DFT results

1. TaS2 in No. 166, biaxial ε∥ = -1%, (0001) plane: vdW-DF-C09 mean atomic volume 18.3 Å3/atom [lab value: unstrained TaS2 (Fmm2): volume = 35.06 Å³/atom (diffraction)]